La2PtN2 (space group I4/mmm), (001) surface plane, 12.6-Å-thick slab by HSE12+SOC -> calculated lowest direct bandgap 0.566 eV
rutile-type CaCl2 by r²SCAN+D3(BJ) -> calculated lowest direct bandgap 5.921 eV [measured: CaCl2 (Pnnm): band gap = 10.5 eV (single crystal, XPS and quantum yield)]
K2AgCoH6 (space group P-3m1), (11-20) surface, 8.4 Å film by HLE17 -> calculated lowest direct bandgap 2.120 eV
ScBiSb2Se6 (space group Cm), freestanding sheet, layer number N = 1 by rVV10 -> calculated lowest direct bandgap 1.354 eV
BiAlO3, (001) thin film, ~10 Å thick, indexed on the ordered crystal's axes by HSE06 -> calculated lowest direct bandgap 3.195 eV
anatase TiO2 (space group I4_1/amd) by HSE06 -> calculated lowest direct bandgap 4.035 eV [measured: smallest direct gap = 3.5 eV (anatase)]
AgInSe2 (space group Pna2_1), (100) surface plane, 3.7-Å-thick slab by r²SCAN+rVV10 -> calculated lowest direct bandgap 2.227 eV [measured: bulk AgInSe2 (chalcopyrite, I-42d): band gap = 1.22 eV (300 K, optical absorption)]
RbSiH3 (space group P2_1/m), (100) surface plane, 13.8-Å-thick slab by r²SCAN+D3(BJ) -> calculated lowest direct bandgap 2.735 eV
CaGa2SiN4 (space group I-42m), (100) surface, 4.9 Å film by HSE06 -> calculated lowest direct bandgap 1.202 eV
LuBiO3 (space group Pnma), (100) surface plane, 12.2-Å-thick slab by HSE06 -> calculated lowest direct bandgap 3.471 eV
LiCdPSe4 (space group I-4), (100) surface plane, 9.3-Å-thick slab by HSE06 -> calculated lowest direct bandgap 3.008 eV
CdZnTe2 (space group Pmc21), (010) surface, 7.7 Å film by HSE06 -> calculated lowest direct bandgap 2.424 eV
CsBeF3 (space group P2_12_12_1), (100) surface plane, 9.6-Å-thick slab by HISS+SOC -> calculated lowest direct bandgap 8.730 eV
MgInBr3 (space group Pnma), (001) surface, 7.6 Å film by HSE06@PBE -> calculated lowest direct bandgap 3.997 eV
Sr2AsCl (space group R-3m), (11-20) surface plane, 11.1-Å-thick slab by HSE06 -> calculated lowest direct bandgap 1.359 eV
trigonal BiF3, (0001) surface plane, 3.6-Å-thick slab by HSE06 -> calculated lowest direct bandgap 5.087 eV
SrAgBiSe3 (space group P21/m), (010) surface, 6.3 Å film by HISS+SOC -> calculated lowest direct bandgap 1.342 eV
Ag2TeCl6 (space group R-3), freestanding sheet, layer number N = 1 by HSE06+D3(BJ) -> calculated lowest direct bandgap 3.646 eV, hole effective mass mh* harmonically averaged over directions 2.114 mₑ
KRhSe2 (space group P-3m1), (10-10) surface plane, 16.5-Å-thick slab by HSE06 -> calculated lowest direct bandgap 1.432 eV
CaMgGe (space group Pnma) by HSE03+SOC -> calculated lowest direct bandgap 0.245 eV
VSe2H (space group R3m) by HSE06+D3(BJ) -> calculated lowest direct bandgap 2.380 eV
ordered Ga0.6Al0.4P0.4Sb0.6 (space group Cm), (010) surface plane, 4.1-Å-thick slab by N12-SX -> calculated lowest direct bandgap 2.181 eV
LiCNS (space group Pnma) by PBEsol+D3(BJ) -> calculated lowest direct bandgap 3.995 eV
Li2PtBr6 (space group P-31m) by HSE06+D3 -> calculated lowest direct bandgap 2.985 eV
Ba2HgO2Br2 (space group C2/m), (010) surface plane, 10.6-Å-thick slab by PBEsol -> calculated lowest direct bandgap 3.087 eV
BaThSb2 (space group R-3m), (11-20) surface, 11.5 Å film by HISS -> calculated lowest direct bandgap 0.397 eV
CaSn2S5 (space group Pmmn), freestanding sheet, 2-layer slab by GW (G₀W₀@PBEsol) -> calculated lowest direct bandgap 2.842 eV
MgPSe3 (space group R-3), freestanding sheet, layer number N = 1 by MVS -> calculated lowest direct bandgap 2.808 eV
Cs2N3Br (space group P4/mbm), (100) surface, 12.5 Å film by HSEsol -> calculated lowest direct bandgap 4.864 eV
ordered Mg0.4Zn0.6Se0.4Te0.6 (space group R3m) by HISS+SOC -> calculated lowest direct bandgap 1.617 eV, hole effective mass mh* harmonically averaged over directions 0.302 mₑ
MgGe2I6 (space group C2/m), sheet, 1 layer by HSE06 -> calculated lowest direct bandgap 3.133 eV
AgAlTe2 (space group Pmn2_1) by HSE06 -> calculated lowest direct bandgap 0.772 eV [measured: AgAlTe2 (chalcopyrite, I-42d): band gap = 2.27 eV (300 K)]